Q: What does PBEsol give for MgZnO2 (R-3m)?
A: The calculated minimum vertical band gap is 2.880 eV.
As measured, MgZnO2 (alloy, P63mc) has a band gap of 4.5 eV (film).

Q: What does r2SCAN give for O$_4$SiSn (Pc, No. 7) (+4.5% biaxial strain parallel to (001))?
A: The calculated minimum vertical band gap is 3.915 eV.

Q: What does HSE06@PBE give for an ultrathin sheet of CaI$_2$ (constrained to the PbI$_2$ lattice)?
A: The calculated minimum vertical band gap is 5.734 eV.

Q: What does LDA give for wurtzite CdSe (P63mc) (+2.25% shear strain between [11-20] and [1-100])?
A: The calculated minimum vertical band gap is 0.422 eV.
When unstrained CdSe (α, P63mc) is measured, the band gap is 1.74 eV (298 K).